Computed values

HSE06 hybrid DFT run on ordered InP0.875As0.125 (P3m1) finished: calculated minimum direct band gap = 1.161 eV
B1WC run on Al4NP3 (P3m1) finished: calculated minimum direct band gap = 1.353 eV
r2SCAN meta-GGA run on ordered Ga0.5Al0.5BSb2 (Cm) finished: calculated minimum direct band gap = 0.379 eV
HSE06 hybrid DFT run on CdPb2S3 (Immm) finished: calculated minimum direct band gap = 1.784 eV
HSE06 hybrid DFT run on palmierite-type O8Sr3V2, -3.6% biaxial strain in the (0001) plane, other dimensions held finished: calculated minimum direct band gap = 5.535 eV; vs observed: unstrained O8Sr3V2 (R-3m): band gap = 3.45 eV (powder, 295 K, UV-visible diffuse reflectance)
DD-r2SCANH run on CuO6Sc3 (P-1), +3% biaxial strain in the (010) plane, other dimensions held finished: calculated minimum direct band gap = 2.377 eV
HSE06 hybrid DFT run on K3S4Ta (P-43m) finished: calculated minimum direct band gap = 4.082 eV
HSE06 hybrid DFT run on F6PbZr (Fm-3m) finished: calculated minimum direct band gap = 6.998 eV
QSGW run on zincblende BeS, -0.5% biaxial strain in the (111) plane finished: calculated minimum direct band gap = 7.860 eV
HSE06 hybrid DFT run on AlB3GaN5 (R3m), at 20 GPa finished: calculated minimum direct band gap = 4.910 eV
HSE06 hybrid DFT run on BrFSn (C2/m), at 2 GPa finished: calculated minimum direct band gap = 2.902 eV
r2SCAN+D4 run on CaLuNO (Pmma) finished: calculated minimum direct band gap = 1.788 eV
revPBE0 run on γ-O2Te (P212121), -3.6% uniaxial strain along [100], other dimensions held finished: calculated minimum direct band gap = 5.218 eV; vs observed: unstrained O2Te (alpha-O2Te (paratellurite), P41212): smallest direct gap = 3.79 eV (powder, diffuse reflectance spectroscopy)
M05-2X run on LaAuSe2 (C2/m), -3% biaxial strain in the (001) plane, other dimensions held finished: calculated minimum direct band gap = 4.419 eV
r2SCAN meta-GGA run on ordered Ga0.6Al0.4P0.4Sb0.6 (R3m) finished: calculated minimum direct band gap = 0.637 eV
r2SCAN+rVV10 run on AsRbZn (P4/nmm) finished: calculated minimum direct band gap = 0.215 eV
SCAN0 run on Al2MgO4 spinel, -1.6% biaxial strain in the (111) plane finished: calculated minimum direct band gap = 8.593 eV
optB86b-vdW run on BiGaGe2Se5 (Cm), on the lattice of Ge2BiSbSe5 finished: calculated minimum direct band gap = 0.778 eV
r2SCAN meta-GGA run on chalcopyrite BeGeN2, +1.6% biaxial strain in the (001) plane finished: calculated minimum direct band gap = 3.652 eV; vs observed: unstrained BeGeN2 (Pmc21): band gap = 4.9 eV (powder, diffuse reflectance)
DFT-LDA run on BaHKO (P4/nmm) finished: calculated minimum direct band gap = 0.912 eV
DFT-LDA run on PtS (P42/m) finished: calculated minimum direct band gap = 0.241 eV; vs observed: PtS (tetragonal, B17, P42/mmc): optical gap = 0.8 eV (polycrystal)
HISS run on Hf2S2Se4Sn (P3m1), +3% biaxial strain in the (0001) plane finished: calculated minimum direct band gap = 2.354 eV
HSE06 hybrid DFT run on AgLaOSe (P4/nmm) finished: calculated minimum direct band gap = 2.163 eV, harmonic average of the effective mass of holes over crystal directions = 0.523 m0, G_Hill = 36.23 GPa, Hill-averaged Young's modulus = 92.97 GPa, c11 = 143.2 GPa, c12 = 51.02 GPa
r2SCAN0 run on BeO (I4/m) finished: calculated minimum direct band gap = 9.407 eV; vs observed: BeO (P63mc): band gap = 10.59 eV (ground-state structure, not zinc-blende; at Γ)